Simulation summary

When Ca4CuAu3Ga2 (space group Cm) is calculated with PBEsol, the polycrystalline longitudinal sound velocity is 3.667 km/s, the transverse acoustic velocity v_T in polycrystalline form is 1.856 km/s and the θ_D^el is 221.6 K.
We ran PBEsol on Fe4BiAs (space group Imma) and found that its polycrystalline longitudinal sound velocity is 3.664 km/s, its transverse acoustic velocity v_T in polycrystalline form is 1.877 km/s and its θ_D^el is 253.9 K.
When Nb6RhPt (space group Pm-3) is calculated with r²SCAN, the polycrystalline longitudinal sound velocity is 5.707 km/s, the transverse acoustic velocity v_T in polycrystalline form is 2.967 km/s and the θ_D^el is 383.4 K.
We ran LDA on MgLu3O (space group Pm-3m) and found that its polycrystalline longitudinal sound velocity is 4.227 km/s, its transverse acoustic velocity v_T in polycrystalline form is 2.521 km/s and its θ_D^el is 309.6 K.
We ran PET-OMAD-S (machine-learned potential) on antifluorite Li2S (space group Fm-3m) and found that its polycrystalline longitudinal sound velocity is 6.850 km/s, its transverse acoustic velocity v_T in polycrystalline form is 4.300 km/s and its θ_D^el is 571.0 K.
We ran MACE-MPA-0 (machine-learned potential) on SrCaAgAs (space group F-43m) and found that its polycrystalline longitudinal sound velocity is 3.203 km/s, its transverse acoustic velocity v_T in polycrystalline form is 1.665 km/s and its θ_D^el is 185.5 K.
We ran PET-MAD-S 1.6 (machine-learned potential) on Ba2RhTaO6 (space group Fm-3m) and found that its polycrystalline longitudinal sound velocity is 6.079 km/s, its transverse acoustic velocity v_T in polycrystalline form is 3.525 km/s and its θ_D^el is 492.0 K.
We ran PBEsol on BaIn2TeSe3 (space group C2) and found that its polycrystalline longitudinal sound velocity is 2.944 km/s, its transverse acoustic velocity v_T in polycrystalline form is 1.677 km/s and its θ_D^el is 175.1 K.
We ran r²SCAN on ordered Ta0.5Nb0.5Ni3 (space group Cmmm) and found that its polycrystalline longitudinal sound velocity is 5.843 km/s, its transverse acoustic velocity v_T in polycrystalline form is 3.038 km/s and its θ_D^el is 441.6 K.
When half-Heusler TiPtGe (space group F-43m) is calculated with PET-OMAD-S (machine-learned potential), the polycrystalline longitudinal sound velocity is 4.798 km/s, the transverse acoustic velocity v_T in polycrystalline form is 2.398 km/s and the θ_D^el is 309.9 K.
When Hf2N2Se (space group P6_3/mmc) is calculated with PBEsol, the polycrystalline longitudinal sound velocity is 5.134 km/s, the transverse acoustic velocity v_T in polycrystalline form is 2.735 km/s and the θ_D^el is 372.6 K.
When WRuSiGe3 (space group Cm) is calculated with PBEsol, the polycrystalline longitudinal sound velocity is 5.631 km/s, the transverse acoustic velocity v_T in polycrystalline form is 3.205 km/s and the θ_D^el is 436.4 K.
When WTaGeSi3 (space group Amm2) is calculated with PBEsol, the polycrystalline longitudinal sound velocity is 6.458 km/s, the transverse acoustic velocity v_T in polycrystalline form is 4.039 km/s and the θ_D^el is 546.6 K.
We ran SevenNet-0 (machine-learned potential) on HfNb3C4 (space group Pm-3m) and found that its polycrystalline longitudinal sound velocity is 7.339 km/s, its transverse acoustic velocity v_T in polycrystalline form is 4.014 km/s and its θ_D^el is 587.5 K.
When Sc6Ga2N (space group Fm-3m) is calculated with PET-OMat-S (machine-learned potential), the polycrystalline longitudinal sound velocity is 6.188 km/s, the transverse acoustic velocity v_T in polycrystalline form is 3.732 km/s and the θ_D^el is 459.9 K.
We ran PBEsol on ZrHfTiO (space group Immm) and found that its polycrystalline longitudinal sound velocity is 5.438 km/s, its transverse acoustic velocity v_T in polycrystalline form is 3.094 km/s and its θ_D^el is 409.4 K.
We ran r²SCAN on SnZrI5Cl (space group P1) and found that its polycrystalline longitudinal sound velocity is 2.234 km/s, its transverse acoustic velocity v_T in polycrystalline form is 1.294 km/s and its θ_D^el is 124.9 K.
We ran PBEsol on Ta3NbW2Zn2 (space group I4mm) and found that its polycrystalline longitudinal sound velocity is 4.791 km/s, its transverse acoustic velocity v_T in polycrystalline form is 2.558 km/s and its θ_D^el is 336.9 K.
We ran PBEsol on LaY3Se6 (space group Fdd2) and found that its polycrystalline longitudinal sound velocity is 3.786 km/s, its transverse acoustic velocity v_T in polycrystalline form is 2.172 km/s and its θ_D^el is 233.4 K.
We ran PBEsol on BaSi2 (space group P4_332) and found that its polycrystalline longitudinal sound velocity is 4.918 km/s, its transverse acoustic velocity v_T in polycrystalline form is 2.846 km/s and its θ_D^el is 323.2 K. Experiment gives BaSi2 (Pnma) a longitudinal speed of sound of 4.1 km/s (measured sound velocity) and a Debye temperature of 260 K.
When ordered Ga0.25Al0.75Sb0.25As0.75 (space group Pmm2) is calculated with PBEsol, the polycrystalline longitudinal sound velocity is 5.215 km/s, the transverse acoustic velocity v_T in polycrystalline form is 2.956 km/s and the θ_D^el is 338.2 K.
When TiTaMoAl (space group F-43m) is calculated with SOGGA, the polycrystalline longitudinal sound velocity is 5.347 km/s, the transverse acoustic velocity v_T in polycrystalline form is 2.496 km/s and the θ_D^el is 332.7 K.
When Ti4IrPt3Ge4 (space group P-43m) is calculated with PBEsol, the polycrystalline longitudinal sound velocity is 4.840 km/s, the transverse acoustic velocity v_T in polycrystalline form is 2.226 km/s and the θ_D^el is 289.2 K.
We ran PBEsol on BeCdZn4S2TeSe3 (space group P1) and found that its polycrystalline longitudinal sound velocity is 4.498 km/s, its transverse acoustic velocity v_T in polycrystalline form is 2.376 km/s and its θ_D^el is 282.5 K.